{"compound": "tetragonal ordered Ba2As0.5P0.5", "space_group": "P4/mmm", "method": "DFT-HSE06", "atomic volume [Å³ per atom]": 38.9}
{"compound": "cubic SrYIr4", "space_group": "F-43m", "method": "DFT-HSE06", "atomic volume [Å³ per atom]": 18.2}
{"compound": "rhombohedral ordered ZnSe0.5Te0.5", "space_group": "R3m", "system": "biaxial ε_∥ = +2%, (0001) plane", "method": "SevenNet-0 (machine-learned potential)", "atomic volume [Å³ per atom]": 27.2}
{"compound": "AgCu2Al2", "space_group": "Cm", "method": "DFT-HSE06", "atomic volume [Å³ per atom]": 14.2}
{"compound": "β-Ge3N4", "space_group": "P63/m", "method": "DFT-HSE06", "atomic volume [Å³ per atom]": 12.3}
{"compound": "rhombohedral selenium(VI) oxide (SeO3)", "space_group": "R-3c", "method": "PET-MAD-S 1.6 (machine-learned potential)", "atomic volume [Å³ per atom]": 9.4, "measured": "SeO3 (P-421c): volume = 15.32 Å³/atom (diffraction)"}
{"compound": "monoclinic Ge4F4I3Br", "space_group": "Cm", "method": "r2SCAN+rVV10", "atomic volume [Å³ per atom]": 24.7}
{"compound": "orthorhombic Ru2CuAl3", "space_group": "Cmmm", "method": "HISS", "atomic volume [Å³ per atom]": 12.9}
{"compound": "monoclinic HgPb2I4", "space_group": "C2/m", "method": "DFT-PBEsol", "atomic volume [Å³ per atom]": 46.9}
{"compound": "trigonal niobium hemicarbide (Nb2C)", "space_group": "P-3m1", "system": "-2.4% axial strain in the [0001] direction", "method": "DFT-r2SCAN", "atomic volume [Å³ per atom]": 13.9}
{"compound": "tetragonal Zr2TiAu", "space_group": "P4/mmm", "method": "WC", "atomic volume [Å³ per atom]": 19.3}
{"compound": "epsilon-Cu3Sn", "space_group": "Pmmn", "system": "+0.8% biaxial strain in the (001) plane", "method": "DFT-r2SCAN", "atomic volume [Å³ per atom]": 14.1, "measured": "unstrained Cu3Sn (Pmmn): volume = 14.05 Å³/atom (diffraction)"}
{"compound": "cubic barium yttrium oxide (BaY2O4)", "space_group": "Fd-3m", "method": "r2SCAN+D3(BJ)", "atomic volume [Å³ per atom]": 17.5}
{"compound": "tetragonal Cu4As", "space_group": "I4/m", "system": "+1.2% axial strain in the [110] direction", "method": "SOGGA11", "atomic volume [Å³ per atom]": 13.6}
{"compound": "orthorhombic boron nitride (BN)", "space_group": "Fmm2", "system": "0.5 GPa", "method": "r2SCAN+rVV10", "atomic volume [Å³ per atom]": 8.7, "measured": "BN (F-43m) at ambient pressure: volume = 5.91 Å³/atom (diffraction)"}
{"compound": "rhombohedral caesium lead triiodide (CsPbI3)", "space_group": "R-3c", "method": "SCAN+rVV10", "atomic volume [Å³ per atom]": 48.0, "measured": "CsPbI3 (Pnma): volume = 44.39 Å³/atom (293 K, diffraction)"}
{"compound": "monoclinic Ba2BiTaO6", "space_group": "C2/m", "system": "-2% axial strain in the [001] direction", "method": "PET-OMat-S (machine-learned potential)", "atomic volume [Å³ per atom]": 16.1}
{"compound": "gallium monoarsenide (GaAs)", "method": "PBEsol+D3", "atomic volume [Å³ per atom]": 22.7, "measured": "volume = 22.59 Å³/atom (diffraction)"}
{"compound": "tetragonal Na2LiSbS4", "space_group": "P-42m", "method": "TM", "atomic volume [Å³ per atom]": 35.3}
{"compound": "monoclinic In6P4SbAs", "space_group": "Cm", "method": "DFT-r2SCAN", "atomic volume [Å³ per atom]": 27.7}
{"compound": "NbNiCd", "space_group": "F-43m", "method": "MACE-MPA-0 (machine-learned potential)", "atomic volume [Å³ per atom]": 17.9}
{"compound": "cubic Lu3AlN", "space_group": "Pm-3m", "method": "DFT-r2SCAN", "atomic volume [Å³ per atom]": 19.7}
{"compound": "A15 Cr3Pt", "method": "MS-B86bl", "atomic volume [Å³ per atom]": 12.3, "measured": "volume = 13.03 Å³/atom (diffraction)"}
{"compound": "tetragonal AlBN2", "space_group": "P-4m2", "method": "PET-OMAD-S (machine-learned potential)", "atomic volume [Å³ per atom]": 8.0}
{"compound": "orthorhombic ordered Mg0.5Zn0.5O", "space_group": "Pmmn", "system": "biaxial ε_∥ = +3%, (100) plane", "method": "rigid-ion Morse (force field)", "atomic volume [Å³ per atom]": 9.7}
{"compound": "rhombohedral Al7P5Sb2", "space_group": "R3m", "method": "r2SCAN+D4", "atomic volume [Å³ per atom]": 22.6}
{"compound": "trigonal TiPtTe4", "space_group": "P-3m1", "method": "r2SCAN+rVV10", "atomic volume [Å³ per atom]": 26.7}
{"compound": "monoclinic magnesium fluorotitanate (MgTiF6)", "space_group": "C2/m", "method": "SevenNet-0 (machine-learned potential)", "atomic volume [Å³ per atom]": 14.7}
{"compound": "tetragonal Zn2PBr", "space_group": "I-42d", "system": "-1.5% axial strain in the [001] direction", "method": "PET-OMat-S (machine-learned potential)", "atomic volume [Å³ per atom]": 24.3}
{"compound": "D1a MoNi4", "system": "biaxial ε_∥ = -3%, (001) plane", "method": "DFT-HSE06", "atomic volume [Å³ per atom]": 11.0, "measured": "unstrained MoNi4 (I4/m): volume = 11.66 Å³/atom (diffraction)"}
{"compound": "NiCuAs", "space_group": "F-43m", "method": "DFT-PBEsol", "atomic volume [Å³ per atom]": 13.8}
{"compound": "tetragonal Ba4NiZn", "space_group": "P4/mmm", "method": "PET-OMat-S (machine-learned potential)", "atomic volume [Å³ per atom]": 40.7}